Task: estimate the CHGNet 0.3.0 (machine-learned potential) result for La<sub>3</sub>Tl (space group Pm-3m) (+2.4% biaxial strain in the (001) plane).
Answer: volume 33.0 Å^3/atom
When unstrained La3Tl (Pm-3m) is measured, the volume is 33.75 Å³/atom (diffraction).

Task: estimate the DFT (PBE) result for NaBiSe<sub>2</sub> (space group Fd-3m).
Answer: volume 27.5 Å^3/atom

Q: What does DFT (PBE) give for Cr5B3 (space group I4/mcm)?
A: The volume is 9.2 Å^3/atom.
Experiment gives it a volume of 9.18 Å³/atom (diffraction).

Task: estimate the PET-MAD-S 1.6 (machine-learned potential) result for LiBO2 (space group P21/c) (-0.5% biaxial strain in the (001) plane).
Answer: volume 9.2 Å^3/atom
Measurements on unstrained LiBO2 (P21/c) find a volume of 9.26 Å³/atom (diffraction).

Q: What does r2SCAN meta-GGA give for ScVMo<sub>2</sub> (space group P2/m) (+3% biaxial strain in the (010) plane)?
A: The volume is 16.5 Å^3/atom.

Q: What does EAM (force field) give for PtCuAl<sub>4</sub> (space group Cmmm) (at 3 GPa)?
A: The volume is 16.7 Å^3/atom.

Task: estimate the PET-MAD-S 1.6 (machine-learned potential) result for orthorhombic barium metatitanate.
Answer: volume 13.0 Å^3/atom
Experimentally, it has a volume of 12.87 Å³/atom (diffraction).

Q: What does DFT (PBE) give for La<sub>2</sub>NiIn<sub>5</sub>Ga<sub>5</sub> (space group I-4m2) (-1.6% biaxial strain in the (001) plane)?
A: The volume is 23.4 Å^3/atom.

Task: estimate the DFT (PBEsol) result for Ba<sub>2</sub>ScNbO<sub>6</sub> (space group Pmm2).
Answer: volume 13.9 Å^3/atom

Task: estimate the DFT (PBE) result for PbMg<sub>3</sub>S<sub>4</sub> (space group R3m) (at 4 GPa).
Answer: volume 24.0 Å^3/atom

Q: What does DFT (PBE) give for Ta<sub>4</sub>GaTe<sub>4</sub>Se<sub>4</sub> (space group F-43m)?
A: The volume is 25.7 Å^3/atom.
In experiments on it, the volume is 24.51 Å³/atom (295 K, diffraction).

Q: What does DFT (PBEsol) give for GaAl<sub>3</sub>O<sub>6</sub> (space group R3)?
A: The volume is 8.9 Å^3/atom.

Q: What does DFT (PBE) give for MgScAlO<sub>4</sub> (space group R3m) (+0.8% uniaxial strain along [11-20])?
A: The volume is 11.2 Å^3/atom.

Task: estimate the PBE+D3(BJ) result for MoSSe (space group P-3m1) (P-3m1 order with 25% unlike pairs).
Answer: volume 18.5 Å^3/atom

Task: estimate the MACE-MPA-0 (machine-learned potential) result for Cd2SeTe (space group P3m1).
Answer: volume 33.5 Å^3/atom

Task: estimate the DFT (PBEsol) result for In<sub>3</sub>GaP<sub>4</sub> (space group R3m) (+1.5% uniaxial strain along [0001]).
Answer: volume 24.3 Å^3/atom

Q: What does PET-OMAD-S (machine-learned potential) give for In4NPAs2 (space group Pm) (-1.2% uniaxial strain along [010])?
A: The volume is 23.7 Å^3/atom.

Task: estimate the GFN1-xTB (tight binding) result for GaAl<sub>6</sub>As<sub>6</sub>Sb (space group R3m).
Answer: volume 22.6 Å^3/atom

Task: estimate the DFT (PBE) result for Cd5SSe2Te2 (space group R3m) (+0.5% uniaxial strain along [0001]).
Answer: volume 31.6 Å^3/atom

Task: estimate the LAK result for Al3NPSb (space group P3m1).
Answer: volume 19.8 Å^3/atom

Task: estimate the GFN1-xTB (tight binding) result for wurtzite gallium mononitride (space group P6<sub>3</sub>mc).
Answer: volume 13.0 Å^3/atom
When GaN (P63mc) is measured, the volume is 11.52 Å³/atom (diffraction).

Task: estimate the PET-OMat-S (machine-learned potential) result for GeBi<sub>2</sub>SeTe<sub>3</sub> (space group Imm2).
Answer: volume 35.4 Å^3/atom

Task: estimate the r2SCAN meta-GGA result for IrWO<sub>5</sub> (space group Amm2) (-0.8% biaxial strain in the (001) plane).
Answer: volume 13.0 Å^3/atom

Q: What does DFT-LDA give for Hf<sub>2</sub>ZrNb<sub>3</sub>N<sub>6</sub> (space group P3m1)?
A: The volume is 10.8 Å^3/atom.